ordered InSe0.5S0.5 (P2/m); LDA (remark: doubtful: it relaxed to a cell whose proportions differ from the given one's by over 8%); ΘD (elastic) 220.3 K
GaN (R3m); GGA-PBEsol; theoretical Eg^dir 1.766 eV; vs experimental value: GaN (P63mc): band gap 3.39 eV (300 K)
ordered NiAl0.75In1.25 (P-43m); MS1; formation energy referenced to the Fm-3m phases of NiIn2 and NiAl2 48.80 meV atom⁻¹
TaPdGe (P63mc); GGA-PBEsol; DOS near EF (about ±0.2 eV) 0.650 states/eV per atom; isotropic shear modulus μ (Hill approximation) 54.26 GPa; Hill-averaged Young's modulus 148.3 GPa; C11 282.9 GPa; C12 188.4 GPa; C13 129.9 GPa
Li2NaAuO (P4/mmm); GGA-PBEsol; compression modulus 47 GPa
Nb4Ti3Mo2 (P-3m1), at the lattice parameters of Nb4W3Mo2; LDA; DOS near EF (about ±0.2 eV) 1.470 states/eV per atom
Ir2Rh2Cu (Cm); HSE06; DOS near EF (about ±0.2 eV) 0.748 states/eV per atom
ordered V5In0.5Ga0.5 (C2/m); r²SCAN; volume per atom 14.0 A^3/atom
PdIrGeSi (Cmmm); r²SCAN; ρ_calc 11.23 g cm⁻³; mean nearest-neighbour (NN) spacing 2.557 angstrom; unit-cell parameter a 5.918 angstrom; unit-cell parameter b 13.89 angstrom; unit-cell edge length c 2.875 angstrom; average nearest-neighbor distance at the 13-coordinate Pd site 2.797 angstrom
InCoCu2Sn8 (I4/mmm); GGA-PBEsol; volume per atom 23.0 A^3/atom
CsCl-type RhIn (Pm-3m), -3% equibiaxial strain in (001); BEEF-vdW; lowest zone-center optical phonon frequency (negative if imaginary) 158.5 cm-1
Sr2IrNi2 (Immm); PET-OMat-S (machine-learned potential) (remark: without LO-TO splitting); highest-frequency Γ mode without LO–TO splitting 214 cm-1
ordered Sn0.5Ge0.25Si0.25 (R3m); GFN1-xTB (tight binding); isotropic shear modulus μ (Hill approximation) 20.51 GPa; Hill-averaged Young's modulus 55.71 GPa; C11 96.32 GPa; C12 51.98 GPa; C13 48.59 GPa; C33 98.31 GPa
V2S (P4/nmm); vdW-DF3-opt1; DOS near EF (about ±0.2 eV) 0.739 states/eV per atom
MgGeN2 (R3m); PET-OMat-S (machine-learned potential); isotropic shear modulus μ (Hill approximation) 69.36 GPa; Hill-averaged Young's modulus 175.7 GPa; C11 239.1 GPa; C12 84.09 GPa; C13 49.20 GPa; C33 283.9 GPa
cubic perovskite CsHgF3 (Pm-3m), -3.6% equibiaxial strain in (111); r²SCAN; unit-cell parameter a 4.565 angstrom; ρ_calc 6.848 g cm⁻³; mean nearest-neighbour (NN) spacing 2.453 angstrom; minimum distance from Cs to its nearest neighbors 3.134 angstrom; distance from Cs to its farthest first-shell neighbor 3.320 angstrom; εzz (z normal to the (111) plane) 4.880 %; vs experimental value: unstrained CsHgF3 (Pm-3m): a = 4.57 Å (diffraction)
HfSc3Ga4Sb4 (I4mm), on the lattice of HfTi3Ga4Sb4; r2SCAN+rVV10; DOS near EF (about ±0.4 eV) 0.499 states/eV per atom
SrYScTe4 (P2/m); GAM; volume per atom 37.9 A^3/atom
Mg2Zn4S5Te (P3); r2SCAN+SOC; hole eff. mass (directional harmonic avg.) 0.503 mₑ
Zn3Ga2O6 (R3m); r²SCAN; lowest zone-center optical phonon frequency (negative if imaginary) 56.17 cm-1; average κL at 300 K 9.782 W m⁻¹ K⁻¹; κ_lat ⊥ c at 300 K 10.88 W m⁻¹ K⁻¹; lattice thermal conductivity κL along c at 300 K 7.595 W m⁻¹ K⁻¹; directionally averaged lattice thermal conductivity at 300 K without isotope scattering 10.05 W m⁻¹ K⁻¹
Ba2Lu2AgAuSe2Te4 (Amm2); r²SCAN (remark: doubtful: it includes the strain energy of another functional's geometry); heat of formation -1.49 eV/atom
Ag2Sb (C2/c); SOGGA11; volume per atom 21.6 A^3/atom
1T-TaSe2 (P-3m1), uniaxial strain ε = -1% along [1-100]; r2SCAN+D3(BJ); lowest zone-center optical phonon frequency (negative if imaginary) 153.7 cm-1
wurtzite GaP, -1.5% equibiaxial strain in (11-20); r²SCAN; εzz (z normal to the (11-20) plane) 0.861 %